First-principles data

With revPBE+D3(BJ), we obtain for the (100) Cd$_2$Te$_3$Zn surface (I$\bar{4}$m2) (9.0 Å thick film) (remark: doubtful: it includes the strain energy of another functional's geometry) a surface energy of 0.49 J/m^2.
With SevenNet-l3i5+D3(BJ) (machine-learned potential), we obtain for In$_6$SSe$_3$Te$_2$ (Cm) an incompressibility of 24 GPa.
With rSCAN, we obtain for a 2D slab of SeTeW (P$\bar{3}$m1) (4L) a calculated band-gap energy of 0.83 eV.
With MACE-MPA-0 (machine-learned potential), we obtain for the (11$\bar{2}$0) Cd$_2$S$_3$Zn surface (P3m1) (4.1 Å thick film) a surface energy of 0.24 J/m^2.
With DFT (PBEsol), we obtain for a neutral Nb vacancy (site 1 of 4) in Nb4AsP3 (Pmm2) (32-atom cell, from the pure elements) a formation energy of 4.92 eV.
With r2SCAN meta-GGA, we obtain for a neutral Cd vacancy (site 4 of 4) in PbCd2SeTe2 (Cm) (36-atom cell, from the pure elements) a formation energy of 2.43 eV.
With DFT-LDA, we obtain for the (010) surface of HfSiO4 (Cmmm) (13.0 Å film) an ionization potential of 7.50 eV.
As measured, GaP (P63mc) has a band gap of 2.19 eV (nanostructure, film, 10 K, photoluminescence excitation). Calculations on the (10$\bar{1}$0) wurtzite GaP surface (13.3 Å thick film) with HSE06@PBE yield a calculated minimum direct band gap of 2.213 eV.
Experimentally, LiNbO3 (trigonal, R3c) has a bulk modulus of 114.9 GPa (single crystal, 293 K, Hill average of single-crystal constants, adiabatic, resonance). With r2SCAN meta-GGA, we obtain for ilmenite-type LiNbO3 (R-3) an incompressibility of 91 GPa.
Calculations on a (001)-cut slab of AgCl (t ≈ 11 Å, outermost Ag atoms replaced with Li) with r2SCAN meta-GGA yield an ionization potential of 5.72 eV.
Calculations on HfO$_4$Sn (Cmmm) (in-plane biaxial strain of +1.6%, (100)-oriented, i.e. {110} in the tetragonal setting) with DFT (PBE) yield a calculated largest spacing between adjacent energy levels near the Fermi level of 1.986 eV and a calculated HOMO-LUMO gap of 1.986 eV.
Calculations on a (10-11) film of Ni3S2 (about 8 Å thick, with Cr for the outermost Ni) with DFT (PBE) yield a magnetic moment of 0.60 μB per atom.